Simulation summary

compound	space group	system	functional	result	experiment
KCu3Co4O12	Im-3, no. 204	-	DFT-r2SCAN	total magnetic moment per atom 0.10 μ_B/atom	-
Zr2BSe2	P-3m1	-	r²SCAN+rVV10	cell volume per atom 20.6 Å3/atom	-
SrIr2As2	I4/mmm, no. 139	-	DFT-PBE	shear modulus of elasticity 27 GPa; Young's modulus 73 GPa	-
CeNi2	Fd-3m	-	DFT-PBEsol	log10 of the Kondo temperature T_K in K 3.7; empty-shell (4f⁰) fraction of cerium in the Kondo model 41 %; energy-averaged 4f-shell hybridization (−3 eV ≤ E − E_F ≤ 0) 253 meV	-
BaAg2SnS4	I-42m, no. 121	-	DFT-HSE06	cell volume per atom 25.4 Å3/atom	BaAg2SnS4 (I222): volume = 24.78 Å³/atom (diffraction)
Li2Fe2OSe3	Pc	-	DFT-r2SCAN	largest local moment 3.28 μB; saturation magnetization 0.00 T; energy by which FM order is favored over the best competing order -424 meV per magnetic atom	-
(SBrF2)(AsF6)	P2_1, no. 4	-	r²SCAN+D4	total magnetic moment per atom 0.00 μ_B/atom	-
ScTi3B5O	Cmcm, no. 63	-	DFT-r2SCAN	formation energy from the elements -1.47 eV atom⁻¹	-
LaScGe	I4/mmm, no. 139	-	DFT-r2SCAN	density ρ 5.45 g/cm³; density of states at the Fermi level 0.51 per eV per atom	-
EuW2Si2C	P4/mmm, no. 123	-	DFT-r2SCAN	shear modulus of elasticity 114 GPa; Young's modulus 281 GPa	-
filled skutterudite ThFe4P12	-	-	DFT-PBE	formation energy from the elements -0.69 eV atom⁻¹	-
SrMnSi	P4/nmm, no. 129	-	DFT-r2SCAN	density ρ 4.03 g/cm³; E_hull (compound itself excluded from the hull) -63 meV/atom; atomisation energy per atom 3.69 eV atom⁻¹; density of states at the Fermi level 0.03 per eV per atom	-
V(SO4)(OH)	C2/c, no. 15	-	DFT-PBE	cell volume per atom 11.3 Å3/atom	-
Rh8Hg2Cd3Sn3	Pm-3m	-	DFT-r2SCAN	shear modulus of elasticity 61 GPa; Young's modulus 163 GPa	-
ordered MgTe0.5Se0.5	Cmmm, no. 65	-	HSE06+D3	total magnetic moment per atom 0.00 μ_B/atom	-
HfPtSn	F-43m, no. 216	-	DFT-r2SCAN	formation energy from the elements -1.08 eV atom⁻¹	-
Sc6Co2Sn	Immm	-	DFT-PBE	total magnetic moment per atom 0.00 μ_B/atom	-
AuI	P4_2/ncm, no. 138	-	DFT-r2SCAN	electronic contribution to the dielectric constant from r2SCAN 6.58	-
Rb2HfOF4	P4/mmm, no. 123	-	DFT-r2SCAN	total magnetic moment per atom 0.00 μ_B/atom	-
GdLu3S6	P2_1/m, no. 11	-	DFT-PBE	density ρ 6.47 g/cm³; E_hull (compound itself excluded from the hull) 5 meV/atom; atomisation energy per atom 5.50 eV atom⁻¹	-
Hg2OI	C2/c	-	DFT-HSE06	calculated band gap E_g 1.60 eV	-
W3O8	Cmmm, no. 65	-	DFT-r2SCAN	total magnetic moment per atom 0.00 μ_B/atom	-
Ca3Y2Th2Te10	P-3m1	no spin	r²SCAN+rVV10	formation energy from the elements -1.63 eV atom⁻¹	-
Yb3SiO5	I4/mcm, no. 140	-	DFT-r2SCAN	calculated band gap E_g 0.00 eV	-
Hf3Rh3Sb2As	Imm2, no. 44	-	DFT-r2SCAN	formation energy from the elements -1.05 eV atom⁻¹	-
AgAsS2	Pc, no. 7	-	DFT-PBE	cell volume per atom 21.5 Å3/atom	AgAsS2 (R-3): volume = 21.44 Å³/atom (diffraction)
KTiI3	Cmcm, no. 63	-	DFT-PBE	calculated band gap E_g 0.08 eV	-
MnCuAl	I4mm	-	DFT-r2SCAN	formation energy from the elements -0.18 eV atom⁻¹	-
Cs3AgC4	R-3m, no. 166	-	DFT-r2SCAN	density ρ 3.63 g/cm³; E_hull (compound itself excluded from the hull) 295 meV/atom; atomisation energy per atom 4.17 eV atom⁻¹	-
CrH2	I4/mmm, no. 139	-	DFT-r2SCAN	total magnetic moment per atom 0.00 μ_B/atom	-
La5Ru2Tl	I4/mcm, no. 140	-	DFT-PBE	density ρ 7.76 g/cm³; E_hull (compound itself excluded from the hull) -28 meV/atom; atomisation energy per atom 4.91 eV atom⁻¹; density of states at the Fermi level 1.10 per eV per atom	-
Sc2Pt	Fddd, no. 70	-	DFT-PBE	cell volume per atom 20.8 Å3/atom	Sc2Pt (Pnma): volume = 20.24 Å³/atom (diffraction)